When YNi4In8 [#139] is calculated with DFT-r2SCAN, the volume is 18.5 Å³/atom.
We ran DFT-r2SCAN on ZrNiCuSi2 [#119] and found that its volume is 13.9 Å³/atom.
We ran DFT-r2SCAN on ScTi2Co2 [#127] and found that its volume is 15.1 Å³/atom.
We ran DFT-r2SCAN on NbPd4Au3 [I4/mmm] and found that its volume is 16.1 Å³/atom.
When ordered RaTe0.5S0.5 [#166] is calculated with r2SCAN+rVV10, the volume is 40.9 Å³/atom.
When Ba2Mg2Sb3 [#12] is calculated with r2SCAN+rVV10, the volume is 34.0 Å³/atom.
When KUCl5 [#15] is calculated with r2SCAN+U, the volume is 35.1 Å³/atom.
When RaLuF5 [#15] is calculated with DFT-r2SCAN, the volume is 15.3 Å³/atom.
When LaY2In2 [Cmcm] is calculated with DFT-r2SCAN, the volume is 29.7 Å³/atom.
When Na11Zn2O8 [Pmm2] is calculated with DFT-r2SCAN, the volume is 13.8 Å³/atom.
We ran DFT-r2SCAN on Lu2W3O12 [#15] and found that its volume is 13.0 Å³/atom.
We ran r2SCAN+rVV10 on C7H3AgN2O6 [P21/c] and found that its volume is 10.3 Å³/atom.
When HfPdZnAl [#216] is calculated with DFT-r2SCAN, the volume is 16.1 Å³/atom.
We ran r2SCAN+U on La2NiGaO6 [P21/c] and found that its volume is 11.7 Å³/atom.
We ran r2SCAN+U on Ni6(P3O10)(P2O7)2 [#11] and found that its volume is 11.2 Å³/atom.
When Ca2Pt4P3 [#119] is calculated with DFT-r2SCAN, the volume is 17.8 Å³/atom.
We ran DFT-r2SCAN on face-centered cubic K and found that its volume is 76.8 Å³/atom. When K (Im-3m) is measured, the volume is 72.23 Å³/atom (78 K, diffraction).
We ran DFT-r2SCAN on BaHf4N6 [Cmcm] and found that its volume is 13.6 Å³/atom.
We ran r2SCAN+U on Li2ScTiO4 [#44] and found that its volume is 9.7 Å³/atom.
We ran r2SCAN+U on K2CuNiO4 [Fdd2] and found that its volume is 19.6 Å³/atom.
When FrCu3SeS [#156] is calculated with r2SCAN+rVV10, the volume is 28.4 Å³/atom.
When La4P2Te [#166] is calculated with r2SCAN+rVV10, the volume is 31.9 Å³/atom.
We ran DFT-r2SCAN on Nb3NiRu2 [#65] and found that its volume is 15.3 Å³/atom.
When K3LaEr2S6 [#12] is calculated with r2SCAN+rVV10, the volume is 26.1 Å³/atom.
When Ca2Pt2In3Ge [Cm] is calculated with DFT-r2SCAN, the volume is 21.6 Å³/atom.
We ran DFT-r2SCAN on Sc2Rh [I4/mcm] and found that its volume is 20.0 Å³/atom.
When SmAg2Si2 [#139] is calculated with DFT-r2SCAN, the volume is 18.8 Å³/atom. Measurements on SmAg2Si2 (I4/mmm) find a volume of 18.58 Å³/atom (diffraction).
We ran r2SCAN+rVV10 on Ga2TaNb2S6 [R32] and found that its volume is 20.6 Å³/atom.
When BaO3 [Aea2] is calculated with DFT-r2SCAN, the volume is 16.8 Å³/atom.
We ran DFT-r2SCAN on Ta5Mo [#12] and found that its volume is 17.6 Å³/atom.
When Li3NdY2Se6 [#12] is calculated with DFT-r2SCAN, the volume is 23.8 Å³/atom.
We ran DFT-r2SCAN on Pa2AsN2 [#164] and found that its volume is 17.9 Å³/atom.